crystal & symmetry & case & functional & remark & result & observed \\
\hline
Bi2NiO6 & Pbcn & - & r2SCAN+U & - & ρ_calc 8.61 g cm⁻³; decomposition energy (negative if stable) 56 meV per atom; N(E_F) 0.13 per eV per atom & - \\
Y3Ge7 & Cmmm & - & r²SCAN & - & bulk modulus B_0 79 GPa & - \\
ScW2C3 & P-6m2 & - & PBEsol & - & bulk modulus B_0 308 GPa & - \\
Li2BaGa2O2N2 & P42/m & - & r²SCAN & - & net magnetization 0.00 Bohr magnetons per atom & - \\
Cs2Te2S & Pnma & - & r2SCAN+rVV10 & - & ρ_calc 4.70 g cm⁻³; crystal binding energy relative to isolated atoms 2.90 eV atom⁻¹ & - \\
HfSi2As2S2 & P-3m1 & - & HSE06 & - & calculated bandgap energy 0.65 eV & - \\
Ti3InN & Cmcm & - & r²SCAN & - & ρ_calc 6.03 g cm⁻³; decomposition energy (negative if stable) -4 meV per atom; crystal binding energy relative to isolated atoms 5.25 eV atom⁻¹; N(E_F) 0.66 per eV per atom & Ti3InN (cubic, Pm-3m): density = 6.15 g/cm³ (X-ray density) \\
BaPTe3 & P21/c & (101) face & r²SCAN & - & surface energy σ 0.23 J m-2 & - \\
Mo3N2 & Fddd & - & vdW-DF-cx & - & ΔE_f -0.48 eV atom⁻¹ & - \\
Lu3AsSeS & Imm2 & - & r²SCAN & - & net magnetization 0.00 Bohr magnetons per atom & - \\
Cs2K4Pd3C6 & C2221 & - & r²SCAN & - & Debye sound velocity 1.87 km s⁻¹; maximum speed of sound in any direction 5.98 km s⁻¹; lowest elastic wave velocity along any direction 1.11 km s⁻¹; acoustic impedance Z (polycrystal) 13.6 MRayl; minimum lattice thermal conductivity at 300 K (Cahill model) 0.48 W/m·K & - \\
TiMoRe2 & I4/mmm & - & r2SCAN, for the best-conducting or the mean polarisation & above a zero of ε1 at 0.59 eV that is too damped to count & lowest plasmon energy ħω_p (highest-conductivity or averaged polarization) 12.65 eV & - \\
CaMo2O4 & P-1 & - & HSE06 & - & calculated bandgap energy 1.77 eV & - \\
Bi2O2(TeO3) & C2/c & - & HSE06 & - & calculated bandgap energy 3.21 eV & Bi2O2(TeO3) (Aem2): band gap = 3.21 eV \\
YGeSbTe4 & Pnma & - & HSE06 & - & calculated direct band gap 0.70 eV & - \\
MgSiF6 & P312 & - & r²SCAN & - & modulus of rigidity 52 GPa; E-modulus 128 GPa & - \\
KBa3Bi2In2O12 & R-3m & - & r²SCAN & - & ρ_calc 7.08 g cm⁻³; decomposition energy (negative if stable) 73 meV per atom; crystal binding energy relative to isolated atoms 4.37 eV atom⁻¹; N(E_F) 0.15 per eV per atom & - \\
BeSiAs2 & P-42c & - & r²SCAN & - & calculated bandgap energy 1.14 eV & - \\
FeThTe & F-43m & NSP calculation & r²SCAN & - & ΔE_f -0.35 eV atom⁻¹ & - \\
PbMg4GeV2O12 & I212121 & - & r²SCAN & - & volume per atom 11.8 Å³/atom & - \\
NdHO & F-43m & - & the Bethe-Salpeter equation (on r2SCAN's bands) & - & BSE binding energy of the lowest singlet exciton 0.465 eV; energy offset ΔE of the lowest optically bright exciton from the lowest singlet state 0.000 meV; energy of the first non-dark singlet exciton relative to the lowest singlet 0.000 meV; total oscillator strength density of the lowest-lying bright exciton 9.78 per nm³; oscillator strength of the first bright exciton along its strongest polarization direction 9.8 per nm³; exciton singlet–triplet splitting 115.6 meV & - \\
LiSrFeAs2 & Cccm & - & r²SCAN & - & net magnetization 0.00 Bohr magnetons per atom & - \\
Ca4Ti2Ta3N9 & P-3m1 & - & r²SCAN & - & ρ_calc 7.35 g cm⁻³; decomposition energy (negative if stable) 43 meV per atom; crystal binding energy relative to isolated atoms 6.23 eV atom⁻¹; N(E_F) 0.31 per eV per atom & - \\
HfGeO4 & I41/a & temperature: 300, grain: 20 & Boltzmann equation in PET-MAD, on a structure that the potential relaxed and DFT didn't & - & relative weight of the Wigner coherence term in κ_lat at 300 K (BTE with an ML interatomic potential) 2.82 %; four-phonon scattering fraction for heat-carrying phonons at 300 K (BTE, MLIP) 1.8 %; phonon mean free path at 50% cumulative lattice thermal conductivity at 300 K (BTE, machine-learning potential) 46.8 nm; phonon thermal conductivity along a at 300 K from the BTE with MLIP force constants 13.72 W/m·K; phononic thermal conductivity κ_ph parallel to the crystallographic b axis at 300 K from the BTE with a machine learning potential (MLP) 13.72 W/m·K; MLIP-based BTE lattice thermal conductivity along c at 300 K 8.47 W/m·K & - \\
Li3ScTi4Co2Ni3Ge5 & C2 & - & HSE06 & - & calculated direct band gap 1.29 eV & - \\
cubic SrMnO3 & - & - & r2SCAN+U & - & largest site-resolved magnetic moment 2.51 μ_B; magnetization 0.00 T; energy advantage of parallel spin alignment over the best alternative arrangement -69 meV per magnetic atom & ordered moment = 2.6 μB (for Mn, 77 K, neutron diffraction) \\
Cu2O & Cmce & element: Cu & harmonic phonons in HSE06 (as a correction to r2SCAN's) & - & HSE06 rms displacement of Cu along one axis at 0 K 0.05 Å; HSE06 rms displacement of Cu along one axis at 298 K 0.124 Å & - \\
ZrNb7 & R-3m & - & anisotropic Eliashberg theory in r2SCAN & - & Tc within anisotropic Migdal-Eliashberg theory at the r2SCAN level 20.4 K & - \\
RhO2 & P42/mnm & - & PBEsol & - & bulk modulus B_0 268 GPa & - \\
BaCu9Au4 & I4/mcm & - & phonons alone in r2SCAN, at 300 K & - & r2SCAN electron mean free path at 300 K 14.9 nm & - \\
NaAl4W3Re4O27 & P21 & - & r²SCAN & - & net magnetization 0.00 Bohr magnetons per atom & - \\
Mn2Ru6N & P-3m1 & - & r²SCAN & - & net magnetization 0.00 Bohr magnetons per atom & - \\